La3YSc4O12 (space group Im-3m, cubic) by PET-OMat-S (machine-learned potential) (remark: without LO-TO splitting) -> highest-frequency Γ mode without LO–TO splitting 790 cm-1
ScN (space group P63/mmc), -0.75% biaxial strain in the (0001) plane by optB88-vdW -> conduction-band effective mass 0.37 mₑ
TaWMoNi (space group F-43m, cubic) by MACE-MPA-0 (machine-learned potential) -> polycrystalline shear modulus in the Voigt-Reuss-Hill approximation 43.16 GPa, E_Hill 122.5 GPa, elastic constant C11 276.2 GPa, elastic constant C12 241.5 GPa, elastic constant C44 78.04 GPa, ν_H 0.419
HfZrTiN3 (space group P3m1, trigonal) by MACE-MPA-0 (machine-learned potential) -> polycrystalline shear modulus in the Voigt-Reuss-Hill approximation 135.9 GPa, E_Hill 347.2 GPa, elastic constant C11 438.2 GPa, elastic constant C12 162.2 GPa, elastic constant C13 180.5 GPa, elastic constant C33 417.5 GPa
Li2NbBiSe6 (space group R-3, rhombohedral) by PBE -> DOS within ~0.2 eV of E_F 0.642 states/eV per atom
PtSi (platinum silicide) (space group Fm-3m, cubic) by PW91 -> DOS within ~0.2 eV of E_F 0.435 states/eV per atom, average electron speed at the Fermi level 9.179 10⁵ m/s
Cu2SnS3 (space group Cc), -2.4% biaxial strain in the (001) plane by PBE -> energy relative to the unstrained structure 10.00 meV atom⁻¹, mean in-plane stress σ_∥ (positive = tensile) -3.163 GPa
NaNbO3 (sodium niobate) (space group Amm2, orthorhombic) by MACE-MPA-0 (machine-learned potential) -> average volume per atom 13.1 Å^3/atom; vs experiment: NaNbO3 (Pbcm): volume = 11.89 Å³/atom (diffraction)
Ag2PbO2 (silver plumbite) (space group C2/c, monoclinic) by PBE -> conduction-band effective mass 0.58 mₑ
galena (lead sulfide) (space group Fm-3m, cubic), started as Pmmn by PBEsol -> calculated density 7.727 g cm⁻³, mean NN distance 2.951 Å, lattice parameter a 5.903 Å, minimum nearest-neighbour distance for Pb 2.951 Å; vs experiment: density = 7.4 g/cm³ (galena), a = 5.936 Å (cubic, 299 K)
SiGeO4 (space group Cmmm), -2.25% biaxial strain in the (001) plane by PBEsol (remark: without LO-TO splitting) -> highest-frequency Γ mode without LO–TO splitting 919 cm-1
ZrSnS4, sheet by HSE06 -> CBM depth below vacuum 6.09 eV
CrB-type strontium monosilicide (space group Cmcm, orthorhombic) by PBEsol -> DOS within ~0.2 eV of E_F 0.370 states/eV per atom, average electron speed at the Fermi level 4.130 10⁵ m/s
Ni (nickel), spins alternating (111) planes by r²SCAN (remark: doubtful) -> DOS within ~0.4 eV of E_F 1.558 states/eV per atom
TaTi4N5 (space group P-6m2) by MS2 -> magnetic moment per atom 0.29 μ_B/atom
CsAgF3 perovskite (space group I4/mcm), +2.25% uniaxial strain along [110] by PBE -> lattice parameter a 6.527 Å, c-axis lattice parameter 8.922 Å, calculated density 5.213 g cm⁻³, mean NN distance 2.313 Å, shortest center-to-vertex distance in the Ag coordination polyhedron 2.099 Å, d_max from Ag to its first coordination shell 2.360 Å; vs experiment: unstrained CsAgF3 (tetragonal distorted perovskite, I4/mcm): a = 6.489, c = 8.52 Å